DFT results

r²SCAN+rVV10 gives intermetallic Ca2Th3 (P-3m1) an energy of formation of 0.12 eV per atom. Experiment gives PbCl2 (Pnma) a formation enthalpy of -359 kJ/mol (orthorhombic). r²SCAN+rVV10 gives cotunnite (PbCl2) (Pnma) an energy of formation of -1.45 eV per atom. r²SCAN gives intermetallic CoPtGa3 (P3m1) an energy of formation of -0.38 eV per atom. r²SCAN gives CaCu5-type SrCu5 (P6/mmm) an energy of formation of -0.05 eV per atom. r²SCAN predicts that In2Ge3Te3O18 (P321) has an energy of formation of -1.26 eV per atom. r²SCAN gives K4ZnBeO4 (I222) an energy of formation of -1.70 eV per atom. r²SCAN predicts that calcium cerium bismuth oxide (CaCeBi2O6) (P-1) has an energy of formation of -2.37 eV per atom. GGA-PBE predicts that barium bismuth arsenide (Ba4BiAs) (P4/nmm) has an energy of formation of -0.82 eV per atom. GGA-PBE predicts that Mn5Si3-type Y5Si3 has an energy of formation of -0.73 eV per atom. GGA-PBE predicts that intermetallic LaScRu4 (P-3m1) has an energy of formation of -0.22 eV per atom. In the lab, TaS2 (P63/mmc) shows a formation enthalpy of -354 kJ/mol (powder, Kubaschewski's thermochemical tables). r²SCAN predicts that tantalum sulfide (TaS2) (P63/mmc) (no spin) has an energy of formation of -1.19 eV per atom. r²SCAN predicts that hafnium titanium nitride (HfTiN2) (P63/mmc) has an energy of formation of -1.88 eV per atom.